{"compound": "rock-salt SrO", "space_group": "Fm3̄m", "method": "DFT (LDA)", "remark": "without LO-TO splitting", "highest zone-center phonon [cm⁻¹]": 218, "measured": "highest zone-centre phonon 224.2 cm⁻¹ (TO mode)"}
{"compound": "Nb1 Ti1 V1 W1", "space_group": "F4̄3m", "system": "(001) biaxial strain, ε∥ = +1.5%, ε⊥ = 0", "method": "DFT-HSE06", "remark": "without LO-TO splitting", "highest zone-center phonon [cm⁻¹]": 216}
{"compound": "Mo1 S3 Se5 W3", "space_group": "P3m1", "system": "+1% (0001) biaxial strain", "method": "PET-OMAD-S+D3(BJ) (machine-learned potential)", "remark": "without LO-TO splitting", "highest zone-center phonon [cm⁻¹]": 415}
{"compound": "Ag2 Ge1 Si1 Te4", "space_group": "Fmm2", "method": "DFT-PBEsol", "remark": "without LO-TO splitting", "highest zone-center phonon [cm⁻¹]": 348}
{"compound": "Se7 Te1 V1 W3", "space_group": "P3m1", "method": "rVV10", "remark": "without LO-TO splitting", "highest zone-center phonon [cm⁻¹]": 326}
{"compound": "C3IN", "space_group": "P21/m", "system": "at 3 GPa", "method": "rVV10", "remark": "without LO-TO splitting", "highest zone-center phonon [cm⁻¹]": 2239}
{"compound": "TiMo3S4Te4", "space_group": "P3m1", "method": "r2SCAN+D3(BJ)", "remark": "without LO-TO splitting", "highest zone-center phonon [cm⁻¹]": 432}
{"compound": "Bi2 S1 Sc3", "space_group": "Immm", "method": "DFT-HSE06", "remark": "without LO-TO splitting", "highest zone-center phonon [cm⁻¹]": 285}
{"compound": "Ni1 Ru1 Sc2", "space_group": "P4/mmm", "method": "vdW-DF3-opt2", "remark": "without LO-TO splitting", "highest zone-center phonon [cm⁻¹]": 318}
{"compound": "Al1 Au3", "space_group": "Pm3̄m", "method": "HISS", "remark": "without LO-TO splitting", "highest zone-center phonon [cm⁻¹]": 168}
{"compound": "delta-AuSn", "space_group": "P6₃/mmc", "system": "uniaxial ε_[11̄00] = +3%, ε⊥ = 0", "method": "SevenNet-l3i5 (machine-learned potential)", "remark": "without LO-TO splitting", "highest zone-center phonon [cm⁻¹]": 104}
{"compound": "Al4 Ga3 La1", "space_group": "P4/mmm", "method": "DFT-PBEsol", "remark": "without LO-TO splitting", "highest zone-center phonon [cm⁻¹]": 335}